DFT (r2SCAN) predicts that tetragonal Ba1 In2 O6 Sr2 (I4/mmm, No. 139) has a density of 5.84 g/cm³.

r2SCAN+rVV10 shifted to the HSE06 gap gives C8H2Br4S2 (C2/c) a refractive index at 589 nm (along b) of 1.77, a refractive index at 589 nm (at 9° from a) of 2.14 and a refractive index at 589 nm (nearly perpendicular to the ab plane) of 2.37.

hybrid DFT (HSE06) predicts that monoclinic Br6 Cu1 Rh1 Tl1 (C2, No. 5) has a sizes of the largest moments within atomic spheres (Cu) of 0.59 μB.

DFT (r2SCAN) predicts that ScMgZr2 (P4mm) has a quadrupole coupling size (Mg) of 2.27 MHz and a highest NQR line (Mg) of 0.681 MHz.

r2SCAN+rVV10 gives orthorhombic B2 Ca1 H14 N2 (Pbcn, No. 60) a mean Bader basin volume (Ca) of 12.7 Å³, a mean Bader basin volume (B) of 3.6 Å³, a mean Bader basin volume (N) of 16.8 Å³ and a mean Bader basin volume (H) of 7.2 Å³.

DFT (r2SCAN) gives orthorhombic Ag2 Al1 La1 (Pnma, No. 62) a colour CIELAB (L*) of 81, a colour CIELAB (a*) of -1, a colour CIELAB (b*) of 3 and a colour CIELAB (C*) of 3.

hybrid DFT (HSE06) gives triclinic B2 Mn1 O6 Tl1 (P1̄, No. 2) a calculated least direct gap of 3.19 eV and a calculated band gap with spin-orbit coupling of 3.03 eV.

DFT (r2SCAN) gives tetragonal Rh5 Sc4 Ti1 (P4/mmm, No. 123) a nearest neighbours (Ti–Rh) of 2.68 Å and a nearest neighbours (Sc–Rh) of 2.76 Å.

DFT (r2SCAN) predicts that orthorhombic Al3 La3 Sn2 (Cmcm, No. 63) has a mean Bader charge (La) of 1.33 e and a mean Bader charge (Sn) of -1.91 e.

DFT (r2SCAN) predicts that orthorhombic B6 Ni1 Sc2 (Pbam, No. 55) has a resistivity times mean free path along worst axis of 35.1 ×10⁻¹⁶ Ω m².

DFT (r2SCAN) gives orthorhombic Al1 Fe2 Sc6 (Immm, No. 71) an electrons per atom (filled shells, Sc 3d) of 1.8, a band centre from the Fermi level (filled shells, Sc 3d) of -1.31 eV, an electrons per atom (filled shells, Fe 3d) of 6.9, a band centre from the Fermi level (filled shells, Fe 3d) of -2.31 eV, an electrons per atom (filled shells, Al 3p) of 2.9 and a band centre from the Fermi level (filled shells, Al 3p) of -1.83 eV.

DFT (r2SCAN) gives KRaBiTeO6 (P4/nmm) a calculated least direct gap with spin-orbit coupling of 2.41 eV.

hybrid DFT (HSE06) predicts that TlAgNpBr6 (P-31c) has a calculated band gap of 2.01 eV.

DFT (r2SCAN) predicts that SrZnPoO (P63mc) has a volume of 24.7 Å³/atom.

DFT (r2SCAN) gives monoclinic C₁₃H₁₁BrN₂O₃S (P2₁, No. 4) a r2SCAN gap without the coupling of 2.29 eV.

DFT (r2SCAN) gives NaCe4S5 (I4/m) an electrons per atom (filled shells, Ce 5d) of 2.0, an electrons per atom (filled shells, Ce 4f) of 1.2, a band centre from the Fermi level (filled shells, Ce 4f) of -0.63 eV, an electrons per atom (filled shells, S 3p) of 4.6 and a band centre from the Fermi level (filled shells, S 3p) of -4.38 eV.

r2SCAN+rVV10 gives BaLaAuTe2S (Cmcm) a mean Bader charge (Ba) of 1.43 e, a mean Bader charge (La) of 1.78 e, a mean Bader charge (Au) of -0.26 e, a mean Bader charge (Te) of -0.95 e and a mean Bader charge (S) of -1.05 e.

r2SCAN+U predicts that monoclinic F5 Sb1 V1 (C2/c, No. 15) has a bulk modulus of 39 GPa.

DFT (r2SCAN) gives CuCoSe6 (P-1) an absorption of a small sphere in water (400 to 700 nm) of 14 μm²/μm³ and an absorption of a small sphere in water (700 to 1350 nm) of 5.2 μm²/μm³.

DFT (r2SCAN) gives tetragonal B2 Hf2 Ru1 (P4/mbm, No. 127) a magnetisation of 0.015 T and a spin polarisation at Fermi level of 14 %.

DFT (r2SCAN) gives orthorhombic Co5 La12 Sb1 (Immm, No. 71) a field gradient Vzz (Sb) of -5.26 ×10²¹ V/m², a field gradient's asymmetry (Sb) of 0.03, a quadrupole coupling size (Sb) of 69.1 MHz and a highest NQR line (Sb) of 20.7 MHz.

hybrid DFT (HSE06) gives RbTmS2 (R-3m) (remark: 4f levels left out) a calculated band gap of 3.24 eV.

r2SCAN+rVV10 gives Cs2LaPrSe4 (P2/m) a field gradient Vzz (La) of 4.20 ×10²¹ V/m², a field gradient's asymmetry (La) of 0.01, a quadrupole coupling size (La) of 20.9 MHz and a highest NQR line (La) of 4.48 MHz.

DFT (r2SCAN) predicts that tetragonal Fe1 Ni2 (I4₁/amd, No. 141) has a site moments (Fe) of 3.08 μB.

r2SCAN+rVV10 gives monoclinic SrHPO₃·H₂O (P2₁/c, No. 14) a volume of 11.2 Å³/atom. In the lab, it shows a volume of 11.58 Å³/atom (diffraction).

DFT (r2SCAN) predicts that tetragonal Al4 Ba2 Ga1 In3 (P4̄m2, No. 115) has a field gradient Vzz (Ba) of 3.06 ×10²¹ V/m², a field gradient's asymmetry (Ba) of 0.11, a quadrupole coupling size (Ba) of 17.5 MHz, a highest NQR line (Ba) of 8.76 MHz, a field gradient Vzz (Ga) of -7.21 ×10²¹ V/m² and a field gradient's asymmetry (Ga) of 0.00.

DFT (r2SCAN) predicts that hexagonal Au1 Zn1 Zr1 (P6̄2m, No. 189) has a states at the Fermi level of 0.36 per eV per atom.

DFT (r2SCAN) predicts that half-Heusler LiCdAs has a bulk over shear modulus of 1.55, a longitudinal sound speed of 4.33 km/s, a transverse sound speed of 2.55 km/s, a mean sound speed of 2.82 km/s, a Debye temperature of 307 K and a minimum lattice thermal conductivity of 0.70 W/(m K).

r2SCAN+U+rVV10 gives monoclinic Br6 Fe1 U1 (C2/m, No. 12) a nearest neighbours (Fe–Br) of 2.62 Å and a nearest neighbours (U–Br) of 2.77 Å.

DFT (r2SCAN) predicts that monoclinic Bi14 O34 S5 (C2, No. 5) has an electrons per atom (filled shells, Bi 6s) of 1.7, a band centre from the valence band top (filled shells, Bi 6s) of -10.06 eV, an electrons per atom (filled shells, Bi 6p) of 1.3, a band centre from the valence band top (filled shells, Bi 6p) of -5.34 eV, an electrons per atom (filled shells, S 3p) of 1.5 and a band centre from the valence band top (filled shells, S 3p) of -7.50 eV.

hybrid DFT (HSE06) predicts that orthorhombic Cl2 Dy1 S2 Tb1 (Pmm2, No. 25) (remark: 4f levels left out) has a calculated least direct gap of 3.77 eV.

DFT (r2SCAN) gives orthorhombic Al1 Ni5 (Cmmm, No. 65) a plasma frequency of 4.73 eV, a rms Fermi velocity of 3.91 ×10⁵ m/s, a resistivity times mean free path of 10.5 ×10⁻¹⁶ Ω m², a lowest plasma frequency of 4.38 eV, a highest plasma frequency of 5.09 eV and a resistivity times mean free path along best axis of 9.39 ×10⁻¹⁶ Ω m².